[r2SCAN meta-GGA] ordered Ga₀.₂₅Al₀.₇₅As₀.₂₅Sb₀.₇₅ (#156), +2.4% uniaxial deformation along [0001]: lowest Γ-point phonon frequency excluding acoustic modes (imaginary reported as negative) = 45.61 cm^-1
[r2SCAN meta-GGA] Na₂Ga₂OSe₃ (#5): electron effective mass m* = 0.26 m_e
[N12] NiAs-type PdTe, biaxial ε_∥ = +1%, (0001) plane: calculated band gap = 0.0 eV; vs experiment: unstrained PdTe (NiAs type, P63/mmc): band gap 0 eV (a metal, no gap)
[HSE06 hybrid DFT] potassium rhodium sulfide (KRhS₂) (#164): lattice parameter a = 3.641 Å, lattice parameter c = 6.993 Å, density ρ = 4.263 g/cm3, average distance from each atom to its closest neighbor = 2.586 Å
[r2SCAN meta-GGA] ordered Mg₀.₈₇₅Zn₀.₁₂₅ (#187): mean atomic volume = 21 Å^3/atom
[PET-OMAD-S (machine-learned potential)] intermetallic Pd₇Tl (#139) (remark: without LO-TO splitting): maximum zone-center phonon frequency (no LO-TO splitting) = 215 cm^-1
[r2SCAN meta-GGA] SrAu₂GeS₂Se₂ (#5), constrained to the SrAg₂GeS₂Se₂ lattice (remark: doubtful: the gap is so narrow that the bands may be crossed or inverted): calculated band gap = 0.0 eV
[DFT (PBEsol)] RbKNaTiOF₅ (#44): E_form = -3.1 eV/atom
[DFT (PBEsol)] MgZnO2 (P-4m2): calculated band gap = 1.7 eV; vs experiment: MgZnO2 (alloy, P63mc): band gap 4.5 eV (film)
[HSE06 hybrid DFT] scandium aluminum silicide (ScAlSi) (#139): N(E) within ~0.2 eV of E_F = 0.333 states/eV per atom
[DFT (PBEsol)] cadmium scandium sulfide (CdSc₂S₄) (#111), constrained to the CdAl₂S₄ lattice (remark: without LO-TO splitting): maximum zone-center phonon frequency (no LO-TO splitting) = 405 cm^-1
[DFT (PBEsol)] ordered Sr₀.₅Ca₀.₅S₀.₅Se₀.₅ (#160) (remark: without LO-TO splitting): maximum zone-center phonon frequency (no LO-TO splitting) = 234 cm^-1